Cu2HgSnSeS3 (Cm)
functional: MACE-MPA-0 (machine-learned potential)
atomic volume: 22.8 Å³ per atom

FrK2AgAu2Bi2 (C2/m)
functional: PET-MAD-S 1.6 (machine-learned potential)
atomic volume: 34.5 Å³ per atom

Zr6MnPb2 (P-62m)
functional: PET-OMat-S (machine-learned potential)
atomic volume: 22.2 Å³ per atom

Ba3SrCa2Tc2O12 (P-4)
functional: r²SCAN
atomic volume: 14.4 Å³ per atom

La2Zr2BiSb (Fmm2)
functional: PBEsol
atomic volume: 27.6 Å³ per atom

BeGeN2 (Pna21)
functional: PET-MAD-S 1.6 (machine-learned potential)
atomic volume: 9.2 Å³ per atom

CdS (P42/mnm)
functional: r²SCAN
atomic volume: 26.7 Å³ per atom
experiment: CdS (F-43m): volume = 24.81 Å³/atom (diffraction)

LaPdSb2 (P4/nmm)
functional: PET-OMAD-S (machine-learned potential)
atomic volume: 24.7 Å³ per atom